First-principles data

MgHg4Te5 (I-4) by DFT-HSE06 => cell volume per atom 35.0 Å³/atom
fcc La, nonmagnetic calculation by r2SCAN+rVV10 => cell volume per atom 35.6 Å³/atom; vs measured: La (Fm-3m): volume 37.30 Å³/atom (diffraction)
SnAl₈Mg₇O₈N₈ (P1, no. 1) by DFT-HSE06 => cell volume per atom 11.4 Å³/atom
AlOs (Pm3̄m, no. 221) by r2SCAN+rVV10 => cell volume per atom 13.4 Å³/atom
Fe₃Ca₃N₅ (P1̄, no. 2) by DFT-r2SCAN => cell volume per atom 13.3 Å³/atom
PrRhBr (P-3m1) by r2SCAN+D4 => cell volume per atom 28.3 Å³/atom
GaInO₂ (R3̄m, no. 166) by DFT-r2SCAN => cell volume per atom 12.7 Å³/atom
HgBi₈Ge₇Se₂₀ (P3m1, no. 156) by DFT (LDA) => cell volume per atom 24.4 Å³/atom
Hf2CoAl8 (P4/mmm) by DFT-r2SCAN => cell volume per atom 16.1 Å³/atom
Cs₄SeCl₂ (I4₁/amd, no. 141) by r2SCAN+rVV10 => cell volume per atom 44.9 Å³/atom
Sn₃Ti₁₆FeO₄₀ (P1, no. 1) by DFT-r2SCAN => cell volume per atom 10.7 Å³/atom
ZnMg₃Sc₄ (P4/mmm, no. 123) by DFT-r2SCAN => cell volume per atom 22.0 Å³/atom
PbS₃ (P2₁/m, no. 11) by DFT-r2SCAN => cell volume per atom 27.3 Å³/atom
ZrSrTeO₆ (P312, no. 149) by DFT-HSE06 => cell volume per atom 14.9 Å³/atom
AlIr₂Y₂ (Immm, no. 71) by DFT-PBEsol => cell volume per atom 19.7 Å³/atom
chalcopyrite GaAgTe₂, nonmagnetic calculation by r2SCAN+rVV10 => cell volume per atom 30.1 Å³/atom; vs measured: GaAgTe2 (I-42d): volume 29.51 Å³/atom (diffraction)